We ran r2SCAN on wurtzite InN (space group P6_3mc, #186) and found that its bulk elastic modulus is 139 GPa. In experiments on it, the bulk modulus is 125 GPa (wurtzite, X-ray diffraction). When Ni3Sn4 (space group C2/m) is calculated with PBEsol, the bulk elastic modulus is 116 GPa. When θ-CuAl2 is calculated with r2SCAN, the bulk elastic modulus is 115 GPa. Measurements on CuAl2 (I4/mcm) find a bulk modulus of 117 GPa (powder, equation of state fit). We ran PBE+D3 on zinc-blende AlP (space group F-43m) and found that its bulk elastic modulus is 88 GPa. In experiments on it, the bulk modulus is 95 GPa. When hcp Dy (space group P63/mmc) is calculated with rev-vdW-DF2, the bulk elastic modulus is 42 GPa. In experiments on it, the bulk modulus is 38.4 GPa. We ran r²SCAN0 on eulytine (Bi4Si3O12) and found that its bulk elastic modulus is 65 GPa. We ran vdW-DF3-opt2 on NaCaB5O6(OH)6·5H2O (space group P-1, #2) and found that its bulk elastic modulus is 43 GPa. We ran LDA on filled skutterudite LaFe4Sb12 and found that its bulk elastic modulus is 107 GPa. Experiment gives it a bulk modulus of 89 GPa (skutterudite, 298 K, 99% dense). We ran optB86b-vdW on γ′-Ni3Al and found that its bulk elastic modulus is 192 GPa. Experiment gives it a bulk modulus of 171 GPa. We ran PBEsol on Co3Al2Si3O12 garnet and found that its bulk elastic modulus is 180 GPa. When Sr(NO3)2 (space group Pa-3, #205) is calculated with r²SCAN+rVV10, the bulk elastic modulus is 41 GPa. Experiment gives it a bulk modulus of 33.7 GPa (at 293 K). We ran r²SCAN+D3 on c-In2O3 and found that its bulk elastic modulus is 173 GPa. When it is measured, the bulk modulus is 178.9 GPa (cubic). We ran B3LYP on perovskite YTiO3 (space group Pnma, #62) and found that its bulk elastic modulus is 171 GPa. Measurements on it find a bulk modulus of 163 GPa (GdFeO3-type perovskite, isothermal, from high-pressure compression). When hexagonal Ti5Si3 is calculated with MS2, the bulk elastic modulus is 151 GPa. In experiments on it, the bulk modulus is 140 GPa (single crystal, Hill average of elastic constants measured by resonance). When ε-FeSi (space group P2_13, #198) is calculated with r²SCAN0, the bulk elastic modulus is 140 GPa. Measurements on FeSi (P213) find a bulk modulus of 184.7 GPa (B20, powder, 300 K, X-ray diffraction in diamond anvil cell). We ran r²SCANh, Reuss's bound, as under hydrostatic pressure on BaZnF4 (space group Cmc2_1, #36) and found that its bulk elastic modulus is 59 GPa. We ran vdW-DF2 on BiCuOSe (space group P4/nmm) and found that its bulk elastic modulus is 60 GPa. In the lab, it shows a bulk modulus of 83 GPa (powder, synchrotron XRD in diamond anvil cell). We ran PBE on MgAl2O4 spinel and found that its bulk elastic modulus is 181 GPa. In the lab, it shows a bulk modulus of 194 GPa (cubic spinel, single crystal, high-pressure single-crystal XRD). We ran RPBE on fluorite-type AuGa2 and found that its bulk elastic modulus is 60 GPa. We ran BLYP, Reuss's bound, as under hydrostatic pressure on honeycomb Li2IrO3 and found that its bulk elastic modulus is 102 GPa. Experiment gives Li2IrO3 (C2/m) a bulk modulus of 106 GPa (single crystal, synchrotron single-crystal XRD to 3.8 GPa). When YLF (LiYF4) is calculated with vdW-DF2, the bulk elastic modulus is 79 GPa. Experimentally, it has a bulk modulus of 81 GPa. We ran vdW-DF-cx on K2Zn(CN)4 (space group Fd-3m) and found that its bulk elastic modulus is 17 GPa. We ran PBE on alpha-Mn2SiO4 and found that its bulk elastic modulus is 115 GPa. In the lab, it shows a bulk modulus of 128.8 GPa (olivine, single crystal, 298 K, adiabatic, Hill average of single-crystal constants, resonance). When ZnAl2O4 spinel is calculated with BEEF-vdW, the bulk elastic modulus is 187 GPa. As measured, it has a bulk modulus of 201.7 GPa (normal spinel, high-pressure powder X-ray diffraction).